Simulation summary

When Ca3OSi (Pnma) is measured, the volume is 20.98 Å³/atom (diffraction). We ran r2SCAN meta-GGA on orthorhombic inverse perovskite Ca3OSi (space group Pnma, orthorhombic) and found that its V/N is 20.9 Å3/atom.